Calculations on Al5PSb4 (R3m) (at 4.5 GPa) with GGA-PBEsol yield a volume per atom of 25.7 Å³/atom.
With PET-MAD-S 1.6 (machine-learned potential), we obtain for Al2SSe2 (Cc) (+1% biaxial strain in the (010) plane) a volume per atom of 24.7 Å³/atom.
Calculations on Pd$_{5}$SnSe$_{2}$ (I4/mmm) (biaxially strained by -1.5% in the (001) plane) with r2SCAN+D3(BJ)-ATM yield a volume per atom of 17.9 Å³/atom.
Calculations on SrRuHgH$_{6}$ (R3m) with GGA-PBEsol yield a volume per atom of 11.0 Å³/atom.
Calculations on ordered Cd$_{0.75}$Zn$_{0.25}$O (P$\bar{4}$3m) with HSEsol yield a volume per atom of 14.6 Å³/atom.
With GGA-PBEsol, we obtain for MoCo (P4/mmm) a volume per atom of 12.5 Å³/atom.
With r2SCAN+D3(BJ)-ATM, we obtain for NaLi2Se3S6 (Imm2) a volume per atom of 21.5 Å³/atom.
With DFT-LDA, we obtain for CsAgBr2 (R-3m) a volume per atom of 30.0 Å³/atom. Experiment gives CsAgBr2 (Cmcm) a volume of 33.86 Å³/atom (diffraction).
With optPBE-vdW, we obtain for Cu$_{8}$Co (I4/mmm) a volume per atom of 12.0 Å³/atom.
With rVV10, we obtain for SnZr3S8 (C2/m) a volume per atom of 23.3 Å³/atom.
Calculations on CaIn$_{3}$ (Pm$\bar{3}$m) with DFT-LDA yield a volume per atom of 24.0 Å³/atom.
With rVV10, we obtain for ordered Zr$_{0.5}$Ti$_{2.5}$Te$_{2}$ (Cmmm) a volume per atom of 23.2 Å³/atom.